Computed values

compound  symmetry  case  method  remark  atomic volume [Å^3/atom]  measured
orthorhombic scandium orthoniobate  Pmn2_1  -1% strain applied along the [001] axis  PET-OMat-S (machine-learned potential)  -  11.9  -
hexagonal Al2InGaO6  P-6m2  under 6 GPa  MACE-MPA-0+D3(BJ) (machine-learned potential)  -  10.7  -
Na2BeSiO4  Pc  -  PBE+D3(BJ)  -  10.7  Na2BeSiO4 (Pca21): volume = 10.51 Å³/atom (diffraction)
C15 ScIr2  -  biaxial ε∥ = +0.8%, (110) plane  MACE-MPA-0 (machine-learned potential)  -  16.9  unstrained ScIr2 (Fd-3m): volume = 16.53 Å³/atom (diffraction)
orthorhombic Sr4Bi2PN  Amm2  -  PET-MAD-S 1.6 (machine-learned potential)  -  30.9  -
rhombohedral NiMn2SnO6  R3  biaxial ε∥ = +1.5%, (0001) plane  MACE-MPA-0 (machine-learned potential)  -  11.2  -
PtSi  P213  -  GGA-PBE  -  15.2  PtSi (Pnma): volume = 14.95 Å³/atom (diffraction)
orthorhombic NbTiGe2  Pmmm  -  GGA-PBEsol  -  16.0  -
monoclinic ZrGe2Si3N8  C2  -  GGA-PBEsol  -  11.0  -
monoclinic BaGa2As2  P2_1/c  biaxial ε∥ = +2.4%, (001) plane  PET-OMat-S (machine-learned potential)  -  27.6  unstrained BaGa2As2 (P21/c): volume = 25.62 Å³/atom (200 K, diffraction)
orthorhombic PtNiSi2  Pmc2_1  +3.6% strain applied along the [010] axis  GGA-PBEsol  -  13.5  -
rutile-type rhenium(IV) oxide  -  -  GGA-PBEsol  -  10.8  ReO2 (Pbcn): volume = 10.41 Å³/atom (diffraction)
orthorhombic HfZrTi2O8  C222  -2% strain applied along the [010] axis  PET-OMat-S (machine-learned potential)  -  12.9  -
Ru4GeSi3  P21  -  r²SCAN  -  13.3  -
ScAl3O6  R3  -  r²SCAN  -  9.2  -
HgZnSe2  P3m1  at 1 GPa  LAK  -  26.9  -
Mn2PCl  P3m1  -  GGA-PBEsol  not the ground state  16.1  -
hexagonal InGaO3  P6_3/mmc  biaxial ε∥ = -0.8%, (0001) plane  GGA-PBE  -  11.9  unstrained InGaO3 (P63/mmc): volume = 11.42 Å³/atom (diffraction)
rhombohedral Bi  R-3m  -  GGA-PBEsol  -  34.4  volume = 34.99 Å³/atom (4 K, diffraction)
orthorhombic Hf4SiC  Imma  -  PET-OMAD-S (machine-learned potential)  -  18.7  -
RuNiAl2  Fm-3m  -  GGA-PBE  -  12.8  -
Na3Bi2PS6  P-3m1  -  GGA-PBEsol  -  22.1  -
rock-salt silver monochloride  Fm-3m  -  LDA  -  19.4  volume = 21.33 Å³/atom (diffraction)
ZrMoTi2Si4  Pmm2  -  r²SCAN  -  15.8  -
CuAu-ordered InGaP2  P-4m2  -  GGA-PBEsol  -  22.7  -
Pb3Zr2TiO9  Amm2  at 4 GPa  GGA-PBE  -  13.8  -
trigonal Pb3C2Ge  P3m1  -  PET-OMat-S (machine-learned potential)  -  23.5  -
monoclinic TiV3O8  P2/m  biaxial ε∥ = +0.5%, (001) plane  GGA-PBEsol  -  9.9  -
ZrS2  P21/c  +1.2% biaxial strain in the (001) plane  GFN1-xTB (tight binding)  -  21.2  -
MnP-type nickel monosilicide  -  +1% strain applied along the [001] axis  PET-OMat-S (machine-learned potential)  doubtful: it relaxed to a cell whose proportions differ from the given one's by over 8%  12.1  unstrained NiSi (Pnma): volume = 12.09 Å³/atom (diffraction)
ZrTa2C3  C2/m  Immm order  LDA  -  11.3  -
hexagonal tungsten monophosphide  P-6m2  -1% strain applied along the [11-20] axis  GGA-PBE  -  14.6  unstrained WP (Pnma): volume = 14.39 Å³/atom (diffraction)